First-principles data

PET-OMAD-S (machine-learned potential) gives SiC (space group #38) (+3% biaxial strain in (001), no Poisson relaxation) an elastic strain energy of 24.89 meV per atom and an average of the two in-plane principal stresses (tension taken as positive) of 11.43 GPa.
GGA-PBE predicts that TiMnPb2Si2 (space group #12) has a net magnetic moment μ of 0.57 μ_B/atom.
r2SCAN+SOC gives Si2GeC (space group P63mc) (+1.5% biaxial strain in the (0001) plane) a theoretical band-gap energy of 0.00 eV.
EAM (force field) gives L10 CoPt (space group P4/mmm) (remark: without LO-TO splitting) a highest-frequency Γ mode without LO–TO splitting of 245 cm⁻¹.
GGA-PBEsol predicts that BiSb (space group P2/m) has an a-axis length of 4.574 angstrom, a length of lattice vector b of 13.30 angstrom, a cell parameter along the c axis of 6.417 angstrom, a D_calc of 8.457 g/cm^3, an avg. NN distance r_NN of 2.972 angstrom and a lattice parameter β (conventional cell) of 93.53 °. Experiment gives BiSb (R-3m) a density of 8.392 g/cm³ (284.15 K, specific gravity of Bi-Sb alloy).
GGA-PBEsol gives Hf2WTi2C5 (space group #160) (under uniaxial strain of +2.25% in the [1-100] direction, other dimensions fixed) an avg. NN distance r_NN of 2.204 angstrom, a shortest center-to-vertex distance in the W coordination polyhedron of 2.183 angstrom and a longest W bond length in the first coordination shell of 2.219 angstrom.
r²SCAN gives Mn3GaN (space group Pm-3m) a net magnetic moment μ of 1.75 μ_B/atom.
GGA-PBEsol gives In3PSb2 (space group #44) (+0.75% [100] uniaxial strain) a longest Sb bond length in the first coordination shell of 2.825 angstrom and a strain averaged over the two transverse directions of -0.211 %.
GGA-PBEsol gives CeAgCuGe2 (space group #119) ((001)-plane biaxial strain: +0.5%) (remark: doubtful) a density of states within about 0.2 eV of the Fermi energy of 1.404 states/eV per atom and a spin polarization ratio near the Fermi energy of 76.67 %.
GGA-PBE predicts that Rb3TiF7 (space group #127) has a ΔH_f of -3.15 eV atom⁻¹.
PBE+U predicts that Mn3Ni4ZnO12 (space group #204) has a V/N of 9.8 Å^3/atom.
rigid-ion Morse (force field) predicts that GeSiO4 (space group Cmmm) (+2% uniaxial strain along [010]) has a lowest optical phonon frequency at Γ (imaginary shown as negative) of 180.3 cm⁻¹.
HSE06@PBE gives Zn4Se2STe (space group #6) ((010)-plane biaxial strain: +1.5%) a theoretical min. direct gap of 1.498 eV.
GGA-PBE predicts that Fe2PtPdNi8 (space group Pm) (-4.5% uniaxial strain along [001]) has an a-axis length of 5.114 angstrom, a length of lattice vector b of 3.699 angstrom, a cell parameter along the c axis of 7.743 angstrom, a D_calc of 10.37 g/cm^3, an avg. NN distance r_NN of 2.423 angstrom and a shortest center-to-vertex distance in the Pt coordination polyhedron of 2.512 angstrom.
r2SCAN+SOC predicts that a sheet of GaSe has a ΔH_f of -0.68 eV atom⁻¹.
PBE+D3(BJ) gives TiS2 (space group #164) a V/N of 17.9 Å^3/atom. In experiments on TiS2 (P-3m1), the volume is 18.96 Å³/atom (diffraction).
PET-OMat-S+D3(BJ) (machine-learned potential) predicts that ordered In0.5Ga0.5Sb (space group #156) ((0001)-plane biaxial strain: +2%) has an elastic strain energy of 7.124 meV per atom and an average of the two in-plane principal stresses (tension taken as positive) of 1.750 GPa.
HSE03 gives TiPdTe4 (space group #10) (using the TiFeTe4 cell parameters) a theoretical band-gap energy of 0.00 eV.
PET-OMat-S (machine-learned potential) gives Fe6PdSn4 (space group #166) a lowest optical phonon frequency at Γ (imaginary shown as negative) of -62.39 cm⁻¹.
revTPSS predicts that TiMoIr3Co3 (space group #115) (remark: doubtful: it includes the strain energy of another functional's geometry) has a ΔH_f of -0.32 eV atom⁻¹.
LDA gives Ta2MoCo9 (space group #160) (+1.6% biaxial strain in (0001), no Poisson relaxation) a density of states within about 0.4 eV of the Fermi energy of 1.016 states/eV per atom, an elastic strain energy of 12.54 meV per atom and an average of the two in-plane principal stresses (tension taken as positive) of 10.69 GPa.
r²SCAN predicts that HfCr2N3 (space group #139) has a net magnetic moment μ of 0.95 μ_B/atom.
GGA-PBE predicts that ordered InP0.5As0.5 (space group #160) ((0001)-plane biaxial strain: +2.4%) has an a-axis length of 4.397 angstrom, a cell parameter along the c axis of 20.78 angstrom, a D_calc of 4.805 g/cm^3, an avg. NN distance r_NN of 2.628 angstrom, a shortest center-to-vertex distance in the In coordination polyhedron of 2.589 angstrom and a longest In bond length in the first coordination shell of 2.687 angstrom.
PBE+U predicts that KV2InF10 (space group #51) has a theoretical lowest unoccupied minus highest occupied band energy on the Brillouin-zone sampling grid (can exceed the band gap, 0 if smaller than 0.1 eV) of 2.68 eV.
r²SCAN gives Ir2Pt2GeSi3 (space group #6) ((001)-plane biaxial strain: -1%) a density of states within about 0.2 eV of the Fermi energy of 0.135 states/eV per atom, an elastic strain energy of 3.450 meV per atom and an average of the two in-plane principal stresses (tension taken as positive) of -3.683 GPa.
GGA-PBEsol predicts that NbCo2Pt (space group P4/mmm) (+1% uniaxial strain along [110]) has a strain averaged over the two transverse directions of -0.280 %.
SevenNet-l3i5 (machine-learned potential) gives AuIn3PAs3 (space group Amm2) a ΔH_f of -0.10 eV atom⁻¹.
rSCAN predicts that SrAl2TiO6 (space group #155) (at 2.5 GPa) (remark: doubtful) has a m_e* of 1.66 m_e.
PET-OMAD-S (machine-learned potential) predicts that TaNiAl2 (space group #139) (remark: doubtful: it relaxed to a cell whose proportions differ from the given one's by over 8%) has a V/N of 14.7 Å^3/atom.
rev-vdW-DF2 gives defect chalcopyrite CdAl2S4 ((110)-plane biaxial strain: +1%) an elastic strain energy of 1.177 meV per atom and an average of the two in-plane principal stresses (tension taken as positive) of 0.837 GPa.
r²SCAN predicts that a sheet of GeSb2STe3 has an a-axis length of 4.150 angstrom, an avg. NN distance r_NN of 2.876 angstrom, a geometric thickness (center to center of the outermost atoms) of 10.90 angstrom, a shortest center-to-vertex distance in the S coordination polyhedron of 2.700 angstrom and a longest S bond length in the first coordination shell of 2.700 angstrom.
rev-vdW-DF2 gives Ga2AlB3N6 (space group R3) (at 3 GPa) a V/N of 10.5 Å^3/atom.